Calculated properties

* Ti3Fe4Pd2Ga3 intermetallic (#164): r2SCAN magnetization M 0.00 μ_B/atom
* barium lanthanum bismuth oxide Ba2LaBiO6 (#87): HSE06 theoretical lowest direct bandgap 3.77 eV [expt.: Ba2LaBiO6 (monoclinic double perovskite, C2/m): optical gap 1.77 eV (powder, diffuse reflectance)]
* Cs2ZnPdF6 (Fm-3m): r²SCAN+rVV10 cell volume per atom 15.6 Å3/atom
* PtRb2I4Cl2 (#139): HSE06 theoretical lowest direct bandgap 1.37 eV
* LaMoBO6 (P21): r²SCAN+rVV10 formation energy -2.76 eV/atom
* Ge2Te3 (Fdd2): r²SCAN+rVV10 magnetization M 0.00 μ_B/atom
* gadolinium protactinium oxide GdPaO4 (#141): PBE theoretical lowest direct bandgap 2.70 eV
* V7O8 (P-1): r²SCAN+U site magnetic moment (max.) 2.13 μB, J_s 0.00 T, E(lowest non-FM order) − E(FM) -220.7 meV per magnetic atom
* La(OH)3·H2O (#31): r²SCAN+D4 E_hull (compound itself excluded from the hull) 5 meV/atom
* L12 lanthanum tristannide: r2SCAN formation energy -0.56 eV/atom [expt.: formation enthalpy -253 kJ/mol, or -0.655 eV/atom (AuCu3 type, 298 K, calorimetry)]
* CuCs2Br2Cl2 (#139): r²SCAN+rVV10 incompressibility 22 GPa
* B2 potassium fluoride: HSE06 cell volume per atom 16.8 Å3/atom [expt.: KF (Fm-3m): volume 19.11 Å³/atom (diffraction)]